Simulation summary

1. CoVO4 (space group Cc), no spin: r2SCAN+U bulk modulus 189 GPa
2. K2Mn3V2O8(CO3) (space group P63/m): r2SCAN+U (remark: the magnetic order is undecided) net moment 0.0 μB/atom
3. tetragonal CoGdC (space group P4₂/mmc): DFT (r2SCAN) energy of formation -0.3 eV/atom
4. RbHgInF6 (space group Pmmm): r2SCAN+rVV10 shear modulus 13 GPa, Young's modulus 34 GPa
5. monoclinic NbGaLu₂O₆ (space group P2₁/c): DFT (r2SCAN) net moment 0.0 μB/atom
6. α-gallium sesquioxide (space group R3̄c): hybrid DFT (HSE06) computed least direct gap 4.87 eV; vs measured: smallest direct gap = 5.3 eV (α (corundum))
7. monoclinic LuPbCsF₆ (space group C2/c): DFT (PBE) net moment 0.0 μB/atom
8. rhombohedral Ti₂B₂C (space group R3̄m): DFT (r2SCAN) volume 9 Å³/atom
9. B2O3 (space group C2): r2SCAN+rVV10 bulk modulus 53 GPa; vs measured: B2O3 (amorphous): bulk modulus = 12.1 GPa (293 K)
10. SbTeI (space group C2/m): DFT (PBE) energy of formation -0.2 eV/atom; vs measured: formation enthalpy = -55.9 kJ/mol (at 298 K, by electromotive force measurements)
11. CsMgCl3 (space group P63/mmc): DD-RSH-CAM with spin-orbit coupling computed excess of the least direct gap over the band gap by DD-RSH-CAM 0.00 eV
12. hexagonal CoCrAs (space group P6̄2m): DFT (r2SCAN) energy of formation -0.2 eV/atom
13. orthorhombic ruthenium diselenide (space group Pnnm): hybrid DFT (HSE06) computed least direct gap 1.98 eV
14. rhombohedral PdCoF₆ (space group R3̄): DFT (r2SCAN) volume 12 Å³/atom
15. tetragonal PdMg₂PrGe (space group I4/mmm): DFT (r2SCAN) energy of formation -0.7 eV/atom
16. orthorhombic CrFeZnO₄ (space group Imma): r2SCAN+U density 5.34 g/cm³, energy above competing phases 0 meV/atom
17. orthorhombic ordered Rb₀.₅Li₀.₅Cl (space group Cmcm): DFT (r2SCAN) volume 27 Å³/atom
18. cubic tin(IV) oxide (space group Pa3̄): DD-r2SCANH with spin-orbit coupling computed band gap 3.5 eV; vs measured: SnO2 (rutile, P42/mnm): band gap = 3.8 eV (powder, UV-vis-NIR diffuse reflectance)
19. hexagonal NiYAs (space group P6₃/mmc): DFT (r2SCAN) density 6.80 g/cm³, cohesive energy 5.05 eV/atom, states at Fermi level 0.44 per eV per atom
20. rhombohedral silver bismuth diselenide (space group R3̄m): r2SCAN+D4 net moment 0.0 μB/atom
21. triclinic PdAg₂Cl₅ (space group P1̄): DFT (r2SCAN) volume 23 Å³/atom
22. monoclinic V₄C₂N (space group P2/c), no spin: DFT (r2SCAN) computed band gap 0.0 eV
23. trigonal Bi₆GdTe₂ (space group P3̄m1): DFT (r2SCAN) largest atomic moment 7.04 μB, magnetisation 0.00 T, size of the spin polarisation at Fermi level 0.0 %, lead of parallel spins over the best other order 0.0 meV per magnetic atom
24. Cs2KYBr6 (space group C2/c): r2SCAN+rVV10 density 3.62 g/cm³, energy above competing phases 32 meV/atom, cohesive energy 3.68 eV/atom
25. tetragonal VRuO₄ (space group I4₁md): DFT (r2SCAN) (remark: the magnetic order is undecided) net moment 0.2 μB/atom
26. tetragonal MnCu₂Se₄ (space group I4̄2d): DFT (r2SCAN) density 5.19 g/cm³, energy above competing phases 98 meV/atom, cohesive energy 3.33 eV/atom, states at Fermi level 0.14 per eV per atom
27. rhombohedral Al₃PdRh₃ (space group R3̄): DFT (r2SCAN) energy above competing phases 46 meV/atom, states at Fermi level 0.22 per eV per atom
28. tetragonal BeNa₂As₂ (space group P4̄2₁m): HSEsol net moment 0.0 μB/atom
29. cubic Al₃Cu₃Pt₂ (space group Pn3̄m): DFT (r2SCAN) computed band gap 0.0 eV
30. BaAlBO4 (space group P63), start: r²SCAN: G0W0@r2SCAN least direct gap by G0W0 from r2SCAN 7.35 eV, excess of the least direct gap over the band gap by G0W0 from r2SCAN 0.12 eV
31. orthorhombic Co₈Mn₅Ge₃ (space group Cmmm): DFT (r2SCAN) volume 11 Å³/atom
32. CrVO4-type iron orthovanadate: DFT (r2SCAN) spin polarisation of a current along its best direction 0.0 %, largest altermagnetic splitting 0.00 eV, mean altermagnetic splitting 0.000 eV, lead of the best altermagnetic order over the best other -6.2 meV per magnetic atom